Calculated properties

| formula | space group | case | method | result | expt. |
|---|---|---|---|---|---|
| Sc2Ge2Te5 | P-3m1, #164 | I atom occupying a Te lattice site (next to 6 Ge), 1 in 20 | rev-vdW-DF2 | lattice constant a 4.173 Å; mean distance from the doped site to its 6 nearest neighbours 3.109 Å; change in volume per atom 0.672 % | - |
| W4GeSi7 | Amm2, #38 | Zn atom occupying a Si lattice site (site 3 of 5), 1 in 14 | PBE | lattice constant a 3.241 Å; lattice constant b 6.484 Å; lattice constant c 15.99 Å; mean distance from the doped site to its 10 nearest neighbours 2.668 Å; change in volume per atom 0.557 % | - |
| Ge7Si3 | Cm | As substituting for Ge (site 4 of 7), 1 in 21 | PBE | lattice constant a 7.003 Å; lattice constant b 4.030 Å; lattice constant c 16.46 Å; mean distance from the doped site to its 4 nearest neighbours 2.508 Å; change in volume per atom 0.962 % | - |
| AlVC2 | P3m1 | - | PBE | lattice constant a 3.379 Å; lattice constant c 9.224 Å; density 3.711 g/cm³; mean distance to the nearest neighbour 1.939 Å; shortest distance between two atoms 1.843 Å | - |
| Y2Sc2InN5 | I4mm | - | PBEsol | lattice constant a 3.306 Å; lattice constant c 23.40 Å; density 5.876 g/cm³; mean distance to the nearest neighbour 2.262 Å; shortest distance between two atoms 2.180 Å | - |
| HfZr2S6 | P-3m1, #164 | - | r2SCAN | lattice constant a 4.702 Å; lattice constant c 9.150 Å; density 5.245 g/cm³; mean distance to the nearest neighbour 2.555 Å; shortest distance between two atoms 2.526 Å | - |
| Zr4H7O | P-43m, #215 | Nb atom occupying a Zr lattice site, 1 in 8 | PBE | lattice constant a 4.842 Å; mean distance from the doped site to its 8 nearest neighbours 2.035 Å; change in volume per atom -1.702 % | - |
| H4PF | P6_3mc, #186 | S atom occupying a F lattice site, 1 in 6 | PBEsol | lattice constant a 5.851 Å; lattice constant c 9.425 Å; mean distance from the doped site to its nearest neighbour 1.388 Å; change in volume per atom 5.346 % | - |
| In2Ga2AsSb3 | R3m, #160 | Pb atom occupying an In lattice site (site 2 of 2), 1 in 8 | r2SCAN | lattice constant a 4.436 Å; lattice constant c 43.51 Å; mean distance from the doped site to its 4 nearest neighbours 2.899 Å; change in volume per atom 1.338 % | - |
| InSb | Cmcm, #63 | - | PBE | lattice constant a 6.147 Å; lattice constant b 6.209 Å; lattice constant c 18.54 Å | - |
| TaZnB4 | Pmmm, #47 | - | PBE | lattice constant a 3.068 Å; lattice constant b 3.357 Å; lattice constant c 5.327 Å | - |
| KInS2 | R-3m, #166 | - | PBE | lattice constant a 3.937 Å; lattice constant c 21.98 Å | a = 3.875, c = 21.794 Å (α-NaFeO2 type, normal conditions, quenched high-pressure phase) |
| InGa2N3 | P6_3mc, #186 | - | PBE | lattice constant a 3.336 Å; lattice constant c 16.40 Å | - |
| hexagonal La2O3 | P-3m1 | - | PBEsol | lattice constant a 3.905 Å; lattice constant c 6.036 Å; density 6.789 g/cm³; mean distance to the nearest neighbour 2.418 Å; shortest distance between two atoms 2.348 Å | a = 3.945, c = 6.151 Å (hexagonal), density = 6.51 g/cm³ (theoretical full density) |
| InGaP2 | P3m1 | - | PBE | lattice constant a 4.042 Å; lattice constant c 6.677 Å; density 4.334 g/cm³; mean distance to the nearest neighbour 2.437 Å; shortest distance between two atoms 2.387 Å | - |
| IrPtGe2 | Pmn2_1, #31 | - | LDA | lattice constant a 3.647 Å; lattice constant b 5.490 Å; lattice constant c 6.141 Å; density 14.38 g/cm³; mean distance to the nearest neighbour 2.452 Å; shortest distance between two atoms 2.438 Å | - |
| Nb2CN | R-3m, #166 | Ti atom occupying a Nb lattice site, 7.14% Ti | r2SCAN | lattice constant a 3.141 Å; lattice constant c 15.43 Å; mean distance from the doped site to its 6 nearest neighbours 2.189 Å; change in volume per atom -0.816 % | - |
| Hf3W3C5 | Cm, #8 | - | r2SCAN | lattice constant a 5.475 Å; lattice constant b 9.467 Å; lattice constant c 5.495 Å | - |
| ScInN2 | R-3m, #166 | Zr atom occupying a Sc lattice site, under +1.2% of biaxial strain in the (0001) plane ({111} on the underlying cubic axes), 25% Zr | PBEsol | lattice constant a 3.291 Å; lattice constant c 15.67 Å; mean distance from the doped site to its 6 nearest neighbours 2.264 Å; change in volume per atom 1.313 % | - |
| Mg2CdZn3O6 | P3m1, #156 | In atom occupying a Cd lattice site, 1 in 4 | PBE | lattice constant a 3.105 Å; lattice constant c 15.27 Å; mean distance from the doped site to its 6 nearest neighbours 2.284 Å; change in volume per atom 0.717 % | - |
| HfGeO4 | I4_1/a, #88 | - | PBEsol | lattice constant a 4.867 Å; lattice constant c 10.48 Å; density 8.432 g/cm³; mean distance to the nearest neighbour 1.849 Å; mean distance from Hf to its 8 nearest neighbours 2.185 Å | a = 4.862 Å (scheelite, X-ray diffraction) |
| pilsenite (Bi4Te3) | - | - | PBE+D3(BJ) | lattice constant a 4.446 Å; lattice constant c 41.49 Å | a = 4.447 Å (powder XRD) |
| Rb2KCrF6 | Fm-3m, #225 | - | PBE | lattice constant a 8.965 Å; density 3.467 g/cm³; mean distance to the nearest neighbour 2.246 Å; shortest distance between two atoms 1.934 Å | a = 8.817 Å (diffraction) |
| WMoSe2Te2 | P-6m2 | Ta substituting for Mo, 1 in 4 | rev-vdW-DF2 | lattice constant a 3.411 Å; lattice constant c 13.70 Å; mean distance from the doped site to its 6 nearest neighbours 2.757 Å; change in volume per atom 0.571 % | - |